Compound & Symmetry & System & expt. & Method & Theoretical direct band gap [eV] \\
\hline
sodium tetrathiostannate & P-42_1c, No. 114 & - & - & DFT-PBE & 2.083 \\
rutile hafnium oxide & P4_2/mnm, No. 136 & - & HfO2 (monoclinic, P21/c): smallest direct gap = 5.61 eV (powder, 300 K, diffuse reflectance) & HSE06@PBE & 5.699 \\
gold(I) bromide & - & sheet, in-plane uniaxial ε = +1.5%, ⊥ shortest lattice translation & - & TPSS & 2.133 \\
ordered In0.5Ga0.5N & P3m1, No. 156 & - & In0.5Ga0.5N (alloy, wurtzite, P63mc): band gap = 1.75 eV (film, 295 K, optical absorption) & AM05 & 0.345 \\
Al3 O6 Sc1 & P-3m1, No. 164 & biaxially strained by -3% in the (0001) plane, cell otherwise fixed & - & DFT-HSE06 & 6.657 \\
Al2 In1 Sb3 & P3m1, No. 156 & - & - & DFT-HSE06 & 1.540 \\
gamma-CuBr & F-43m & -1% biaxial strain in the (111) plane & unstrained CuBr (zincblende, F-43m): band gap = 3.1 eV & GW (G0W0 from PBE) & 1.252 \\
Cd1 In4 Mg1 O8 & F-43m, No. 216 & - & - & WC & 1.444 \\
ordered GeSe0.5Te0.5 & R-3m, No. 166 & - & - & PBE0@PBE & 0.848 \\
TiWO5 & Pmn21 & +0.5% biaxial strain in the (001) plane & - & HSEsol & 3.249 \\
ordered Si2.5Ge0.5N4 & Pm, No. 6 & - & - & PBE+D3(BJ) & 4.076 \\
C1 O8 Si3 & C2, No. 5 & - & - & LDA+U & 6.182 \\